Within DFT-PBEsol, Y4CaCdSe8 [F-43m] is found to have a theoretical band gap of 1.2 eV.

Within WC, the (001) WMo2Si6 surface [C222] (13.2 Å slab) is found to have a theoretical band gap of 0.0 eV.

The (11-20) surface of Zn2STe [P3m1] (6.1 Å film) was studied in HSE06@PBE, where its theoretical band gap equals 3.0 eV. As measured, bulk ZnS0.5Te0.5 (alloy) has a band gap of 2.36 eV.

Within WC, Co4Cu3Ag [P-6m2] is found to have a theoretical band gap of 0.0 eV.

A 2D form of Sn2SSe [Pmc21] (1 layer thick) was studied in PBE0@PBE, where its theoretical band gap equals 2.3 eV.

Within SCAN, SrCaBr2Cl2 [R3m] is found to have a theoretical band gap of 5.1 eV.

the (10-10) ReRu surface [P-3m1] (4.8 Å slab) was studied in DFT (LDA), where its theoretical band gap equals 0.0 eV.

Within DFT-PBE, RuNi [P4/mmm] is found to have a theoretical band gap of 0.0 eV.

Within DFT-PBE, the (10-11) Y2TeO6 surface [R-3] (4.9 Å slab) is found to have a theoretical band gap of 2.8 eV.

Within optB86b-vdW, Bi4S3Te3 [Cm] is found to have a theoretical band gap of 0.4 eV. In the lab, Bi2Te1.5S1.5 (alloy, R-3m) shows a band gap of 0.2 eV (ARPES at 10-80 K).

Within DFT-r2SCAN, the (11-20) Li2SnN2 surface [P-3m1] (4.9 Å slab) is found to have a theoretical band gap of 0.8 eV.

the (001) rocksalt magnesium selenide surface [Fm-3m] (8.2 Å slab) was studied in SCAN, where its theoretical band gap equals 2.5 eV. When bulk MgSe (zinc blende, F-43m) is measured, the band gap is 4.05 eV (300 K).

Al2TeSe [R3m] was studied in r2SCAN+D3(BJ), where its theoretical band gap equals 1.3 eV.

Within DFT-PBE, the (11-20) 1T-rhodium ditelluride surface [P-3m1] (9.8 Å slab) is found to have a theoretical band gap of 0.0 eV. Experimentally, bulk RhTe2 (pyrite type, Pa-3) has a band gap of 0 eV (a metal, no gap).

Within GW (G0W0@PBE), AlGaN2 [P4/mmm] is found to have a theoretical band gap of 2.4 eV.

Within HSE06@PBE, the (10-10) zinc monoxide surface (14.0 Å slab) is found to have a theoretical band gap of 2.5 eV. When bulk ZnO (adamantine, P63mc) is measured, the band gap is 3.3 eV (300 K).

Within r2SCAN+D4, Cd3Zn2S3Se2 [P1] is found to have a theoretical band gap of 1.6 eV.

B20 PtAl [P213] was studied in MS2, where its theoretical band gap equals 0.0 eV. When it is measured, the band gap is 0 eV (a metal, no gap).

The (100) surface of FeAs2 [Pnnm] (13.1 Å film) was studied in DFT-r2SCAN, where its theoretical band gap equals 0.0 eV. Experiment gives bulk FeAs2 (marcasite/loellingite type, Pnnm) a band gap of 0.22 eV (thermal gap, from slope Eg/2kT, intrinsic above 170 K, resistivity vs temperature).

Within DFT-PBE, the (001) nickel surface (6.9 Å slab) is found to have a theoretical band gap of 0.0 eV. In the lab, bulk Ni (Fm-3m) shows a band gap of 0 eV (a metal, no gap).

The (110) surface of rock-salt ScN [Fm-3m] (9.5 Å film) was studied in DFT-PBEsol, where its theoretical band gap equals 0.3 eV. Experimentally, bulk ScN (Fm-3m) has a band gap of 0.9 eV.

the (100) GeSi4 surface [C2/m] (H-terminated 11.3 Å slab) was studied in HSE06@PBE, where its theoretical band gap equals 1.8 eV. Experiment gives Si0.8Ge0.2 (alloy, amorphous) an optical gap of 1.62 eV (film, hydrogenated (a-Si1-xGex:H), glow discharge).

Within DFT-PBEsol, a (110)-oriented surface of galena (lead monosulfide) [Fm-3m] (12.5 Å slab) is found to have a theoretical band gap of 1.0 eV. When bulk PbS (Fm-3m) is measured, the band gap is 0.41 eV (direct).

Within HSE06@PBE, MgZnSe2 [P3m1] is found to have a theoretical band gap of 2.5 eV.